Simulation summary

PBE+D3(BJ) gives a free-standing 2D crystal of MoSTe (bilayer, 0° twist, Te atop S) (remark: doubtful) a conduction band minimum below the vacuum level of 5.90 eV.
PET-OMAD-S (machine-learned potential) predicts that MoTiSiGe [P-6m2] (4:4 superlattice) has a ΔEf of -0.37 eV per atom.
PBE+D3(BJ) gives a sheet of TiS2 (two layers, parallel, S over a deeper S) a bilayer E_bind per unit area of 0.502 J/m^2.
rev-vdW-DF2 predicts that a free-standing 2D crystal of cobalt(II) chloride (CoCl2) (bilayer, one layer rotated by 180°, Cl over deeper-lying Cl) has an ionization potential of 6.39 eV.
r²SCAN predicts that LiBiTiSnO6 [R3] (1 + 1 superlattice) has a volume per atom of 12.0 Å³ per atom.
PBE+D3(BJ) gives a free-standing 2D crystal of cadmium fluoride (CdF2) (bilayer, parallel stacking, F above subsurface F) a calculated band gap of 3.47 eV.
GGA-PBEsol predicts that EuSrAu2As2 [P-3m1] has a calculated density of 9.304 g/cc, a mean nearest-neighbour distance of 2.796 Å, a lattice constant a of 4.431 Å, a cell length c of 8.221 Å and a mean interatomic distance between gold and its 3 nearest neighbouring atoms of 2.559 Å.
MS2 predicts that Zr3Hf3C2N2 [R3] (1:1 superlattice) (remark: doubtful: it includes the strain energy of another functional's geometry) has a ΔEf of -1.10 eV per atom.
GGA-PBE predicts that TaVCo6 [Cmmm] (1 + 1 superlattice) has a D(E) averaged from about 0.4 eV below to about 0.4 eV above EF of 1.140 states/eV per atom, a spin polarization ratio near the Fermi energy of -30.34 % and a largest local magnetic moment (spin contribution) of 1.016 μ_B.
optB88-vdW gives Bi2AuAgBa2 [P-3m1] (2:2 superlattice) a volume per atom of 33.1 Å³ per atom.
GGA-PBE predicts that Ca2SrBaN2Cl2 [R3m] (2:2 superlattice) has a calculated density of 3.755 g/cc, a mean nearest-neighbour distance of 2.664 Å, a lattice constant a of 3.822 Å, a cell length c of 84.72 Å, a mean interatomic distance between strontium and its 3 nearest neighbouring atoms of 2.580 Å and a mean interatomic distance between barium and its 3 nearest neighbouring atoms of 2.683 Å.
HSE06@PBE predicts that InAlAsP [Pmm2] has a calculated band gap of 1.78 eV.
HSE06@PBE predicts that ordered Hf0.5Zr0.5O2 [Pmma] (2:2 superlattice) has a calculated band gap of 6.00 eV.
PBE+D3 gives a sheet of SnSe2 an ionization potential of 5.79 eV.
DFT-LDA predicts that a free-standing 2D crystal of WSSe (two monolayers stacked with a 180° twist, sulfur over hollow sites) (remark: doubtful) has an ionization potential of 4.63 eV.
r2SCAN+D3(BJ) gives a free-standing 2D crystal of gallium selenide (GaSe) (two monolayers stacked with a 180° twist, selenium above selenium) a calculated band gap of 2.12 eV.
DFT-LDA predicts that PdBrCl [P2/c] (2:2 superlattice) (remark: doubtful: it includes the strain energy of another functional's geometry) has a ΔEf of -0.57 eV per atom.
rSCAN gives PtNiFe6 [P4/mmm] (1:1 superlattice) a net magnetic moment μ of 2.27 μ_B/atom.
GGA-PBEsol gives SnPdAgCu [P21] (2:2 superlattice) a volume per atom of 15.9 Å³ per atom.
Experimentally, FeB (Pnma) has an ordered moment of 1.1 μB (for Fe, 4 K, magnetisation). GGA-PBE gives iron monoboride (FeB) [Pnma] a D(E) averaged from about 0.4 eV below to about 0.4 eV above EF of 0.777 states/eV per atom, a spin polarization ratio near the Fermi energy of -65.53 % and a largest local magnetic moment (spin contribution) of 1.184 μ_B.
r²SCAN predicts that ZnHgSeTe [P3m1] has a lattice constant a of 4.304 Å, a cell length c of 7.207 Å, a calculated density of 6.786 g/cc, a mean nearest-neighbour distance of 2.609 Å and a mean interatomic distance between tellurium and its 4 nearest neighbouring atoms of 2.747 Å.
GGA-PBE predicts that Zn2Mg2SSe2Te [Fmm2] (1:1 superlattice) has a calculated density of 4.003 g/cc, a mean nearest-neighbour distance of 2.477 Å, a lattice constant a of 8.350 Å, a unit-cell edge length b of 8.359 Å, a cell length c of 11.81 Å and a mean interatomic distance between zinc and its 4 nearest neighbouring atoms of 2.522 Å.
PBE+D3(BJ) gives a free-standing 2D crystal of tungsten diselenide (WSe2) (bilayer, 0° twist, Se atop W) (remark: doubtful) an ionization potential of 4.95 eV.
GGA-PBE gives a free-standing 2D crystal of tungsten disulfide (WS2) an ionization potential of 5.57 eV.